With GGA-PBE, we obtain for a (001) film of AlAs (about 8 Å thick, with Sb for the outermost Al) an average distance from each atom to its closest neighbor of 2.608 Å, a vertical height h between the lowest and highest atoms of 6.595 Å and a substituent–host nearest-neighbor distance in the film of 2.774 Å. Experimentally, Sc2Pt (Pnma) has a volume of 20.24 Å³/atom (diffraction). Calculations on Sc2Pt in Pnma with PET-MAD-S 1.6 (machine-learned potential) yield a V/N of 20 Å3/atom. In experiments on InTi2N (P63/mmc), a = 3.077, c = 14.021 Å (powder, X-ray diffraction). With GGA-PBE, we obtain for InTi2N in P63/mmc a length of lattice vector a of 3.095 Å and a c-axis lattice parameter of 14.05 Å. With GGA-PBE, we obtain for Sn2GeSi3N8 in Pm a computed largest Eg near the Fermi energy of 1.796 eV and a computed electronic gap between occupied and empty levels of 1.796 eV. Calculations on a P atom occupying a S lattice site (site 2 of 5) in MgZn4S5 in R3m (P doping level: 20%) with r²SCAN yield a length of lattice vector a of 3.794 Å, a c-axis lattice parameter of 48.77 Å, a mean dopant–neighbour distance over the 4 closest atoms of 2.482 Å and a relative change in volume per atom of 0.616 %. Calculations on the (001) surface plane of thenardite (Na2SO4) (12.5 Å slab) with LDA yield a conduction band minimum below the vacuum level of 2.7 eV. Calculations on a 2D slab of HfSn3Se3S5 with GGA-PBE yield a conduction band minimum below the vacuum level of 5.7 eV. With LDA, we obtain for a Te atom occupying an I lattice site in Hg2AsI in R3m (site fraction 1/7) a density of electronic states g(E) within roughly 0.4 eV on either side of the Fermi level of 0.099 states/eV per atom. With r²SCAN, we obtain for a N atom occupying an O lattice site in stishovite (SiO2) in P42/mnm (site fraction 1/16) (remark: doubtful) a largest local magnetic moment (spin contribution) of 0.597 μ_B. With GGA-PBEsol, we obtain for a CuS2(001) slab in Pa-3 (11.4 Å slab) a surface formation energy of 0.3 J m⁻². Calculations on a rhombohedral BiAlO3(11-20) slab (10.8 Å slab) with GGA-PBE yield a surface formation energy of 1.1 J m⁻². With GGA-PBE, we obtain for a Fe2Si(10-10) slab in P-3m1 (10.2 Å slab) an average distance from each atom to its closest neighbor of 2.370 Å, a film thickness t from the outermost nuclear positions of 9.131 Å and a minimum nearest-neighbour distance of 2.346 Å. Calculations on TiW2 in C2/m with LDA (remark: doubtful: it includes the strain energy of another functional's geometry) yield a ΔHf of -0.1 eV per atom. With GGA-PBE, we obtain for CsKRb2I2Br2 in I-4m2 a highest zone-center phonon frequency of the computed cell of 110.1 1/cm and a mixing energy relative to CsRb3I2Br2 and CsK3I2Br2 in the I4/mmm structure of 2.719 meV per atom. With GGA-PBEsol, we obtain for Co3Cu in C2/m a V/N of 11 Å3/atom. Calculations on Au substituting for Co (site 4 of 4) in TiTaCo8Cu2 in R3m (12.5% Au) with GGA-PBEsol yield a length of lattice vector a of 4.615 Å, a c-axis lattice parameter of 23.77 Å, a mean dopant–neighbour distance over the 6 closest atoms of 2.491 Å and a relative change in volume per atom of 6.146 %. In the lab, bulk MnO2 (β, P42/mnm) shows a band gap of 0.26 eV. Calculations on a rutile MnO2(100) slab (6.7 Å slab) with GGA-PBE (remark: not the ground state) yield a computed electronic band gap of 0.0 eV. With PET-OMAD-S+D3(BJ) (machine-learned potential), we obtain for a Ga atom occupying an Al lattice site in zinc-blende AlP (site fraction 1/16) a substitution energy of 0.3 eV. With revTPSS, we obtain for Hf3CN2 in P21/m a density of electronic states g(E) within roughly 0.4 eV on either side of the Fermi level of 0.253 states/eV per atom. Calculations on a 2D slab of MgAl2H8 in P-3m1 (3-layer-thick film) with LDA yield a conduction band minimum below the vacuum level of 3.5 eV. With PW91, we obtain for a neutral vacancy on the Pd sublattice (site 1 of 2) in PdSeS in P21/c (relative to the pure elements, supercell of 24 atoms) (remark: doubtful: it includes the strain energy of another functional's geometry) a defect formation energy of 1.2 eV. Calculations on Ti4MoWNi2Si8 in Cm with RPBE yield a computed electronic band gap of 0.0 eV. With GGA-PBEsol, we obtain for a B atom occupying a C lattice site (site 5 of 5) in TaSi4C5 in R3m (B doping level: 20%) a length of lattice vector a of 3.159 Å, a c-axis lattice parameter of 40.00 Å, a mean dopant–neighbour distance over the 4 closest atoms of 1.989 Å and a relative change in volume per atom of 4.101 %. With PBEsol+D3, we obtain for a GaAlN2(11-20) slab in P3m1 (9.4 Å slab) a conduction band minimum below the vacuum level of 3.4 eV. With PBE+D3(BJ), we obtain for a 2D slab of B4N3P in R-3m (3-layer-thick film) an energy of cleavage of 0.3 J m⁻². Experimentally, Te (P3121) has a volume of 34.00 Å³/atom (diffraction). Calculations on Te in C2 with PBEsol+D3(BJ) yield a V/N of 30 Å3/atom. Calculations on an alpha′-Ag3In(111) slab (9.8 Å slab) with GGA-PBE yield an average distance from each atom to its closest neighbor of 2.968 Å, a film thickness t from the outermost nuclear positions of 7.910 Å and a minimum nearest-neighbour distance of 2.956 Å. Calculations on Cu substituting for Si (next to 5 Si, 3 Ti and 2 V) in Ti2V2GeSi7 in C2 (14.3% Cu) with LDA yield a density of electronic states g(E) within roughly 0.4 eV on either side of the Fermi level of 0.535 states/eV per atom. With GGA-PBEsol, we obtain for CsPbBrCl2 perovskite in P4/mmm an average electron effective mass of 0.19 m₀. Calculations on a slab model of the (001) surface of CoCu2 (≈11 Å thick, Cu → Ag substitution at the outermost Cu sites) with GGA-PBEsol yield a work function of 4.9 eV. Calculations on a PbSbS2Br(100) slab in C2/m (6.8 Å slab) with r²SCAN yield a conduction band minimum below the vacuum level of 4.8 eV. With rev-vdW-DF2, we obtain for an As atom occupying a Se lattice site (site 5 of 5) in Pt4SSe7 in Pm (As doping level: 7.14%) a density of electronic states g(E) within roughly 0.4 eV on either side of the Fermi level of 0.249 states/eV per atom.